Computed values

crystal, symmetry, case, method, remark, result, expt.
TiCo, Cmcm, "(001) surface plane, 7.9 Å film", PBEsol, -, electronic density of states near the Fermi level (within about 0.2 eV) 0.897 states/eV per atom, -
Sr₂FeNbO₆, P2₁/c, "(010) surface plane, 8.3 Å film", r2SCAN, not the ground state, electron affinity (EA) 4.44 eV, -
ZnGeO₃ ilmenite, -, "(101̄1) surface plane, 8.2 Å film", LDA, doubtful: it includes the strain energy of another functional's geometry, E_surf 1.90 J/m2, -
Hf₃PdCu₂Zn₃, P6̄2m, -, optB86b-vdW, -, computed band gap E_g 0.00 eV, -
WPt₂Ni₂, C2/m, "(100) surface plane, 9.0 Å film", r²SCAN+rVV10, doubtful: it includes the strain energy of another functional's geometry, E_surf 3.52 J/m2, -
V₅Mn₆Ge, Cmmm, "(010) surface plane, 18.1 Å film", r²SCAN+rVV10, doubtful: it includes the strain energy of another functional's geometry, E_surf 2.60 J/m2, -
ordered FeIr₂Ga₀.₅Al₀.₅, P4/mmm, "silver dopant on an iridium site, 1 in 16", r2SCAN, -, electronic density of states near the Fermi level (within about 0.4 eV) 0.565 states/eV per atom; electron spin polarization in an energy window around E_F -49.90 %; total spin magnetic moment of the cell 35.17 μ_B; highest spin moment of any atom 3.431 μ_B, -
CdGaNO, Pca2₁, "indium dopant on a gallium site, 1 in 8", SevenNet-0 (machine-learned potential), -, substitution energy E_sub 1.28 eV, -
Sc4C2F3, -, "B substituting for C in a sheet, 1 in 8", r²SCAN+D3(BJ)-ATM, -, work function Φ 3.64 eV, -
HfPd₅Cu₂, C2/m, "neutral palladium antisite on the copper site, 32-atom cell", PBEsol, -, electronic density of states near the Fermi level (within about 0.4 eV) 0.380 states/eV per atom, -
Co₂B, I4/mcm, "(100) surface plane, 4.9 Å film", HISS, -, magnetic moment 1.00 μB per atom, -
W₅As₄, I4/m, "(110) surface plane, 20.3 Å film", HSE06, -, computed band gap E_g 0.00 eV, -
ordered Cd₀.₅Hg₀.₅S₀.₂₅Se₀.₇₅, Pm, "neutral missing cadmium atom (next to 1 S and 3 Se), 32-atom cell, from the pure elements", PBEsol, -, defect formation enthalpy ΔH_f 2.97 eV, -
Ti₄Fe₂As₃, Amm2, -, PBEsol, -, electronic density of states near the Fermi level (within about 0.2 eV) 0.748 states/eV per atom; electron spin polarization in an energy window around E_F -14.83 %; G_H 74.12 GPa; Hill-averaged Young's modulus 193.8 GPa; highest spin moment of any atom 1.121 μ_B; Voigt-Reuss-Hill Poisson ratio ν_VRH 0.307, -
Bi₃O₄Cl, P4/mmm, -, MACE-MPA-0 (machine-learned potential), -, cell volume per atom 18.2 A^3/atom, "Bi3O4Cl (C2/c): volume 18.66 Å³/atom (293 K, diffraction)"
KAt, Fm3̄m, "(110) surface plane, 12.7 Å film", r2SCAN, -, ionization energy 5.29 eV, -
Fe₃Ga₂, R3̄m, "germanium dopant on a gallium site, 1 in 14", PBEsol, -, electronic density of states near the Fermi level (within about 0.4 eV) 0.695 states/eV per atom; electron spin polarization in an energy window around E_F -29.47 %; total spin magnetic moment of the cell 42.61 μ_B; highest spin moment of any atom 2.272 μ_B, -
Cu₃Zn, P6₃/mmc, "nickel dopant on a zinc site, 1 in 6", r2SCAN, doubtful, electronic density of states near the Fermi level (within about 0.4 eV) 0.308 states/eV per atom, -
Sc₂Rh₄ZnSn, R3̄m, -, PET-OMat-S (machine-learned potential), -, cell volume per atom 16.0 A^3/atom, -
MgAu₈Ga₂, C2/m, "(001) surface plane, 12.4 Å film", r2SCAN, -, electronic density of states near the Fermi level (within about 0.2 eV) 0.280 states/eV per atom, -
tetragonal WO₃, P4/nmm, -, vdW-DF3-opt1, -, elastic stiffness coefficient c44 58.67 GPa; Voigt-Reuss-Hill Poisson ratio ν_VRH 0.274; polycrystalline longitudinal elastic wave velocity v_l 6.747 km s⁻¹; transverse elastic wave velocity in the polycrystal 3.763 km s⁻¹; Θ_D (elastic) 517.3 K, "WO3 (phase not stated): Debye temperature 380 K (1 to 55 K, calorimetric, heat capacity)"
L12 TiIr3, Pm-3m, "Pt substituting for Ti, 1 in 8", PBEsol, -, substitution energy E_sub 3.56 eV, -
ordered W₀.₅Mo₀.₅Si₂C₃, P3m1, "boron dopant on a silicon site (site 1 of 4), 1 in 16", HSE06, -, electronic density of states near the Fermi level (within about 0.4 eV) 0.208 states/eV per atom, -
SrNiSi₂, R3m, "(112̄0) surface plane, 3.9 Å film", r²SCAN+rVV10, -, E_surf 1.15 J/m2, -
Ta₂W₃Mo₂, R3̄m, "(0001) surface plane, 12.9 Å film", r2SCAN, -, work function Φ 4.06 eV, -
Pd₄CuAg, P1̄, -, EAM (force field), -, cell volume per atom 14.6 A^3/atom, -
ordered AlP₀.₇₅As₀.₂₅, P3m1, "(112̄0) surface plane, 7.8 Å film", r2SCAN, -, electron affinity (EA) 3.79 eV, -
double perovskite Cs₂NaYCl₆, -, "neutral missing chlorine atom, 30-atom cell, from the pure elements", MACE-MPA-0 (machine-learned potential), -, defect formation enthalpy ΔH_f 3.60 eV, -
Sc₅Fe₂Cu, Fmmm, "silver dopant on a copper site, 1 in 4", PBEsol, -, electronic density of states near the Fermi level (within about 0.4 eV) 1.110 states/eV per atom, -
Y₄AgZn, P4/mmm, -, PET-OMAD-S (machine-learned potential), -, B_0 52 GPa, -
AsOF, Cc, -, r²SCAN+rVV10, -, a-axis lattice constant 4.549 angstrom; lattice parameter b 9.198 angstrom; c 4.555 angstrom, -
TaNiSi, P-62m, "(10-10) surface, 15.9 Å film", HISS, -, computed band gap E_g 0.00 eV, -